## Cs2SrCdCl6 [Fm-3m, no. 225], -0.8% biaxial strain in the (110) plane
HSE06 results
calculated Eg (direct): 5.606 eV
strain energy per atom: 1.169 meV per atom
average in-plane normal stress (+ tensile, − compressive): -0.340 GPa

## TaWMo4 [Cmmm, no. 65], -3% biaxial strain in the (010) plane
r2SCAN results
lattice parameter a: 4.353 Å
b: 9.756 Å
unit-cell edge length c: 4.351 Å
mass per unit volume: 13.45 g/cm³
avg. NN distance rNN: 2.702 Å
minimum first-shell distance around Mo: 2.687 Å

## TiNbSi2 [Pmc2_1, no. 26]
PBEsol results
remark: without LO-TO splitting
ω_max(Γ): 459 1/cm

## rhombohedral graphite (carbon), -2.4% biaxial strain in the (0001) plane
GFN1-xTB (tight binding) results
strain energy per atom: 49.63 meV per atom
average in-plane normal stress (+ tensile, − compressive): -40.80 GPa

## HfWS2Te2 [P3m1]
LDA results
formation energy from the elements: -0.7 eV atom⁻¹

## Ba2MnO3 [Immm], on the lattice of Sr2MnO3
r²SCAN+rVV10 results
magnetization M: 0.5 μB/atom

## Mg2HgO3 [C2/c, no. 15]
HSEsol results
calculated energy band gap: 0.9 eV

## MnIr2Ga [P4/mmm, no. 123]
PBEsol+DMFT results
calculated energy band gap: 0.0 eV

## Hg2SnGeAs2P2 [C2, no. 5]
HSE06 results
alloy formation enthalpy from the I-4 parent compounds Hg2SnGeP4 and Hg2SnGeAs4: 7.971 meV per atom

## Cd2Hg3S5 [R3m, no. 160]
MACE-MPA-0 (machine-learned potential) results
lowest zone-center optical phonon frequency (negative if imaginary): 20.01 1/cm

## ScTiCu4ZnAl [P4/mmm, no. 123]
rMS-RPBEl results
formation energy from the elements: -0.3 eV atom⁻¹

## Pd2LiSn [Fm-3m, no. 225]
r2SCAN results
formation energy from the elements: -0.6 eV atom⁻¹

## LaTi2Ir3 [P4/mmm, no. 123]
HSE06 results
calculated energy band gap: 0.0 eV

## LaAu2B2C [I4/mmm]
HSE06 results
average DOS within approximately ±0.2 eV of the Fermi level: 0.202 states/eV per atom
G_VRH: 61.27 GPa
Young's modulus (Voigt–Reuss–Hill average): 162.0 GPa
C11: 207.2 GPa
C12: 135.1 GPa
C13: 104.2 GPa

## CoPt8 [I4/mmm, no. 139], +1.5% biaxial strain in the (001) plane, other dimensions held
PBEsol+DMFT results
calculated energy band gap: 0.0 eV

## europium disilicide [P6/mmm, no. 191]
PBEsol results
remark: not the ground state
volume: 19 Å^3/atom
lab value: volume 21.24 Å³/atom (diffraction)

## LiCdP [P6_3mc, no. 186]
r2SCAN results
formation energy from the elements: -0.5 eV atom⁻¹

## Hf3Zr2SSe9 [P3m1]
r²SCAN+rVV10 results
lowest zone-center optical phonon frequency (negative if imaginary): 12.97 1/cm

## ε-indium monoselenide, +2.4% biaxial strain in the (0001) plane, other dimensions held
r²SCAN+D3(BJ) results
calculated Eg (direct): 0.460 eV
lab value: unstrained InSe (P-6m2): band gap 1.31 eV (4 K, near-band-edge photoluminescence peak)

## HfTiCu [I4mm], +3% uniaxial strain along [100]
WC results
calculated energy band gap: 0.0 eV

## LaAuNiZn [R3m, no. 160]
PET-OMat-S (machine-learned potential) results
lowest zone-center optical phonon frequency (negative if imaginary): 88.13 1/cm

## Al3InS6 [Cm, no. 8]
r2SCAN results
highest Γ-point phonon frequency of the simulation cell: 520.5 1/cm
alloy formation enthalpy from the I41md parent compounds In2S3 and Al2S3: -0.607 meV per atom

## cubic perovskite CsMgCl3 [Pm-3m]
BEEF-vdW results
formation energy from the elements: -2.1 eV atom⁻¹

## ZrBiSe [Immm, no. 71], on the lattice of ZrSbSe
r2SCAN results
average DOS within approximately ±0.2 eV of the Fermi level: 0.211 states/eV per atom

## Sr2Co3Ge [R-3m, no. 166]
r2SCAN results
remark: doubtful: it relaxed to a cell whose proportions differ from the given one's by over 8%
volume: 19 Å^3/atom

## Ti4Cd3 [P6/mmm, no. 191]
PBEsol results
C13: 72.35 GPa
C33: 174.2 GPa
C44: 43.21 GPa
max. atomic spin moment ms: 0.376 μ_B
ν_VRH: 0.299
polycrystalline longitudinal sound velocity: 4.999 km/s

## BaSrCd2Zn2 [P-3m1, no. 164]
HSE06 results
volume: 30 Å^3/atom

## beryllium telluride [P4_2/mnm, no. 136], +1% uniaxial strain along [110]
HSE06 results
calculated Eg (direct): 2.940 eV
lab value: unstrained BeTe (F-43m): smallest direct gap 4.1 eV (298 K)

## TiCu4Al [Cmmm, no. 65]
r2SCAN results
ρ(300 K): 18 μΩ-cm

## Na2AlF5 [P4/mmm]
HSE06 results
formation energy from the elements: -3.3 eV atom⁻¹

## LaAuSO2 [P2_1, no. 4], -1.2% biaxial strain in the (001) plane
G0W0+BSE results
remark: doubtful
binding energy of the lowest zero-momentum exciton: 0.816 eV

## Rb2Ag2SeTe [P-6m2, no. 187]
PBEsol results
remark: without LO-TO splitting
ω_max(Γ): 164 1/cm